Within HSE06@PBE, Ga3PAs2 (100) (Imm2) (3.9 Å thick film) is found to have a theoretical smallest valence-to-conduction band gap at the same k-point of 2.487 eV.
Within AM05, the point defect N_O (4-fold site) in ordered Sn0.5Si0.5O2 (Cmmm) (doped with 25% nitrogen) is found to have a net spin magnetisation per cell of 1 μ_B and a maximum site-projected spin moment of 0.660 μ_B.
The point defect v_Ge^{×} in hexagonal germanium dioxide (27-atom simulation cell, Ge-rich chemical potentials) was studied in PBEsol, where its E_form equals 12.1 eV.
Pb substituting for Zr (next to 2 C and 4 N) in Zr4CN3 (Pm-3m) (25% Pb) was studied in PBE, where its DOS within ~0.4 eV of EF equals 0.318 states/eV per atom.
Within PET-OMat-S (machine-learned potential), the point defect v_Co^{×} (next to 8 Co and 4 Ta) in TaWCo6 (P4/mmm) ((001) biaxial strain ε = -3.6%, 32-atom cell, relative to the pure elements) is found to have an E_form of 1.2 eV.
Within HSE06@PBE, the point defect v_Ga^{×} in InGaAl2N4 (Pmm2) (32-atom simulation cell) is found to have a net spin magnetisation per cell of 3 μ_B and a maximum site-projected spin moment of 0.233 μ_B.
Within MACE-MPA-0+D3(BJ) (machine-learned potential), the point defect Ti_Ga in K2NaGaAs2 (C2/c) (sublattice concentration 1/4) is found to have a ΔE_sub of -0.6 eV.
Experimentally, SiO2 (amorphous) has an ionisation energy of 9.4 eV. The (0001) surface of alpha-quartz SiO2 (P3221) (5.5 Å film) was studied in r²SCAN+D4, where its valence band maximum below the vacuum level equals 8.6 eV.
Within MACE-MPA-0 (machine-learned potential), SrZrAg2Ga2 (100) (Imm2) (8.6 Å thick film) is found to have a surface energy σ of 1.0 J/m2.
In the lab, InSe (layered, R3m) shows an electron affinity of 4.45 eV (few layers). Within r2SCAN, a 2D form of monoclinic indium monoselenide (4-layer slab) is found to have a CBM depth below vacuum of 4.0 eV.
Within PBEsol, the point defect C_i^{×} in Hf4CN3 (I4/mmm) (32-atom host supercell, chemical potentials taken from the elemental phases) is found to have an E_form of 4.8 eV.
Co substituting for Cr in CuAlCr4S8 (I-4m2) (1 in 8) was studied in PBE, where its net spin magnetisation per cell equals 21 μ_B and its maximum site-projected spin moment equals 2.673 μ_B.
ordered Ga0.2Al0.8P (I-4) was studied in PBEsol, where its orientationally averaged effective hole mass (harmonic average) equals 0.319 mₑ, its Hill-averaged shear modulus GH equals 47.04 GPa, its Hill-averaged Young's modulus equals 119.5 GPa, its elastic modulus C11 equals 139.6 GPa and its elastic modulus C12 equals 54.86 GPa.
Within PET-OMat-S (machine-learned potential), the (100) surface of YCo2Ge2 (I4/mmm) (5.9 Å film) is found to have a surface energy σ of 1.7 J/m2.
Within SevenNet-l3i5+D3(BJ) (machine-learned potential), a neutral Si interstitial in La2Ti2SiO9 (C2/m) (28-atom cell, from the pure elements) is found to have an E_form of 3.1 eV.
VNbO4 (I-4m2) was studied in PBE, where its DOS within ~0.2 eV of EF equals 0.548 states/eV per atom, its spin polarization ratio near the Fermi energy equals 89.75 % and its maximum site-projected spin moment equals 1.674 μ_B.
The point defect Si_In in ordered In0.25Ga0.75Se (P2_1/m) (sublattice concentration 1/4) was studied in LDA, where its theoretical largest spacing between adjacent energy levels near the Fermi level equals 0.248 eV and its theoretical energy gap between occupied and unoccupied states equals 0.000 eV.
Within r2SCAN, the (11-20) surface of TaSiC2 (P3m1) (6.4 Å film) (remark: doubtful: it includes the strain energy of another functional's geometry) is found to have a surface energy σ of 2.2 J/m2.
Within r²SCAN+D3(BJ), the point defect Al_i^{×} in aluminum nitride (AlN) (+1% biaxial strain in the (0001) plane, 36-atom supercell) (remark: doubtful) is found to have a net spin magnetisation per cell of 1 μ_B.
The point defect As_S (next to 2 Mo and 1 Sn) in SnMoS4 (Pmmn) (sublattice concentration 1/16) was studied in optB88-vdW, where its DOS within ~0.4 eV of EF equals 0.369 states/eV per atom.
Within PBE, a neutral B interstitial in rock-salt LuS (Fm-3m) (32-atom cell) is found to have a maximum host-atom displacement of 1.175 Å.
MnCo (11-20) (P-6m2) (4.9 Å thick film) was studied in r2SCAN (remark: doubtful), where its work function Φ equals 4.5 eV.
Within PBEsol, a (110) surface slab of VFe (roughly 10 angstroms thick) (remark: doubtful) is found to have a work function Φ of 4.6 eV.
AlBN2 (010) (Cm) (8.1 Å thick film) was studied in HSE06@PBE, where its valence band maximum below the vacuum level equals 5.6 eV.
Si substituting for As in SrCu4As2 (R-3m) (12.5% Si) was studied in r2SCAN, where its length of lattice vector a equals 4.150 Å, its mean distance between the dopant and its 10 nearest neighbours equals 2.697 Å and its ΔV/V (per-atom volumes) equals -0.136 %.
W2MoGeSi5 (010) (Cm) (6.8 Å thick film) was studied in PBE, where its DOS within ~0.2 eV of EF equals 0.698 states/eV per atom.
The (100) surface of Hf2CN (C2/m) (9.7 Å film) was studied in PBE, where its surface energy σ equals 3.3 J/m2.
Within PBEsol, WC-type tantalum arsenide (11-20) (11.8 Å thick film) is found to have a work function Φ of 4.3 eV.
Within PET-OMAD-S (machine-learned potential), Pt6TaGeSi (P-6) is found to have an E_form of -0.5 eV per atom.
TiBiAl2O6 (R3) was studied in r2SCAN, where its net magnetization equals 0.1 μB/atom.
Within PBE+D3(BJ), the point defect Cl_S (site 5 of 5) in VSn4S5Se5 (Cm) (doped with 10% chlorine) is found to have a net spin magnetisation per cell of 2.998 μ_B and a maximum site-projected spin moment of 1.562 μ_B.
Within MACE-MPA-0+D3(BJ) (machine-learned potential), the point defect v_In^{×} (next to 1 As, 2 P and 1 Sb) in In6P4SbAs (C222) (24-atom host supercell, chemical potentials taken from the elemental phases) is found to have an E_form of 2.1 eV.